Simulation summary

compound, symmetry, case, theory, result, experiment
K4ZnAs2, R-3m, -, r²SCAN+rVV10, atomic volume 35.6 Å3/atom, "volume = 36.67 Å³/atom (293 K, diffraction)"
BiIn2O3F3(100) surface, Pbcm, -, r²SCAN+rVV10, VBM depth below vacuum 6.84 eV, -
In5Al3(BO3)8, R-3, "neutral V_O center, O-rich regime", r²SCAN, formation energy 5.53 eV, -
gamma-tellurium(IV) oxide, -, -, HSE06, computed min. direct gap 4.47 eV, "TeO2 (alpha-TeO2 (paratellurite), P41212): smallest direct gap = 3.79 eV (powder, diffuse reflectance spectroscopy)"